First-principles data

HSE06 predicts that Sb2O5 (No. 14) has a volume per atom of 12.3 A^3/atom. In the lab, Sb2O5 (C2/c) shows a volume of 11.37 Å³/atom (diffraction).

r2SCAN+rVV10 predicts that Pb2InTe2Br (No. 11) has a volume per atom of 33.2 A^3/atom.